We ran GGA-PBE on Ta$_{5}$As$_{4}$(110) in I4/m (slab thickness = 6.9 Å) and found that its density of states within about 0.2 eV of the Fermi level is 0.453 states/eV per atom.

When a 2D sheet of W$_{2}$Mo$_{2}$Se$_{7}$Te in Pm (1-layer-thick film) is calculated with MACE-MPA-0+D3(BJ) (machine-learned potential), the formation energy is -0.5 eV per atom.

We ran HSE06@PBE on Ga$_{3}$PAs$_{2}$ in P3m1 and found that its calculated widest gap near the Fermi level is 1.614 eV and its calculated gap between filled and empty levels is 1.614 eV.

We ran PBE+D3 on a neutral O monovacancy (next to 1 Cd and 3 Zn) in CdZn$_{2}$O$_{3}$ in P6$_{3}$mc (cell size N$_{atoms}$ = 36) and found that its calculated widest gap near the Fermi level is 0.554 eV and its calculated gap between filled and empty levels is 0.554 eV.

We ran LDA on a Cu atom occupying a Mn lattice site in Mn$_{2}$AgAl in P4/mmm (12.5% Cu substitution) (remark: not the ground state) and found that its lattice constant a is 2.702 Å, its lattice constant c is 7.253 Å, its mean distance from the doped site to its 12 nearest neighbours is 2.664 Å and its change in volume per atom is 0.170 %.

We ran GGA-PBE on SnGeSeTe in R3m and found that its volume is 28 Å³ per atom.

We ran MACE-MPA-0 (machine-learned potential) on PtPdSi2 in Pmc21 and found that its bulk modulus is 166 GPa.

We ran LDA on a 2D sheet of TiMoSe$_{4}$ in Pmma (4 ML) and found that its calculated band gap is 0.0 eV.

When La$_{2}$SSe$_{2}$ in P$\bar{6}$m2 is calculated with GGA-PBE, the calculated widest gap near the Fermi level is 1.279 eV and the calculated gap between filled and empty levels is 1.279 eV.

When LuCuNI(11$\bar{2}$0) in P3m1 (slab thickness = 5.6 Å) is calculated with PBE+D3(BJ)+U (remark: doubtful: it includes the strain energy of another functional's geometry), the surface energy is 1.0 J/m².

We ran PBE+D3 on the (110) surface of zinc-blende InP in F-43m (12.6 Å film) and found that its ionization potential is 5.2 eV. Experiment gives the (110) surface of InP (F-43m) an ionisation energy of 5.69 eV ((110) face, photothreshold).

We ran GGA-PBE on the (10-10) surface of wurtzite ZnO in P63mc (11.4 Å film) and found that its ionization potential is 5.8 eV. In the lab, it shows an ionisation energy of 7.82 eV ((10-10) face).

When a neutral Sn vacancy (site 2 of 2) in CuSn3O4 in Pmm2 (32-atom cell) is calculated with GGA-PBE, the density of states within about 0.4 eV of the Fermi level is 0.241 states/eV per atom.

We ran LDA on Ta$_{3}$VW$_{2}$N$_{6}$ in Pmm2 and found that its density of states within about 0.4 eV of the Fermi level is 0.351 states/eV per atom.

When Re substituting for Mo in a sheet of MoTe2 (8.33% Re) is calculated with LDA, the height between the outermost atoms is 3.623 Å, the mean distance from the doped site to its 6 nearest neighbours is 2.653 Å and the change in area per atom is 0.551 %.

When a neutral tellurium-on-selenium antisite defect (Te_{Se}) in a sheet of Ga₄TeSeS₂ (32-atom cell, from the pure elements) is calculated with r²SCAN, the formation energy is 0.8 eV.

We ran PET-OMat-S (machine-learned potential) on SnSi2Ge3 in Cm and found that its volume is 24 Å³ per atom.

We ran GGA-PBEsol on a 2D form of Mo₄TeSeS₆ and found that its mean electron effective mass is 0.70 electron masses.

We ran AM05 on the (10-10) surface of CoNi in R-3m (4.9 Å film) (remark: doubtful: it includes the strain energy of another functional's geometry) and found that its surface energy is 3.2 J/m².

We ran PBEsol+D3 on AuGa$_{2}$(111) in Fm$\bar{3}$m (slab thickness = 7.0 Å) and found that its work function is 4.2 eV.

We ran r²SCAN+rVV10 on IrNiGaBi(100) in Pmn2$_{1}$ (slab thickness = 7.8 Å) (remark: doubtful: it includes the strain energy of another functional's geometry) and found that its surface energy is 1.2 J/m².

We ran PET-MAD-S 1.6 (machine-learned potential) on a neutral Si vacancy (site 3 of 4) in PtPd2NiSi4 in Pm (32-atom cell, from the pure elements) and found that its formation energy is 1.0 eV.

We ran r²SCAN+D3(BJ) on a Se atom occupying a Cl lattice site (next to 2 Zn) in MgZnCl$_{4}$ in P$\bar{4}$m2 (3.12% Se substitution) and found that its calculated widest gap near the Fermi level is 2.644 eV and its calculated gap between filled and empty levels is 1.521 eV.

We ran GGA-PBE on BaSrNF(11$\bar{2}$0) in R3m (slab thickness = 3.8 Å) and found that its ionization potential is 1.8 eV.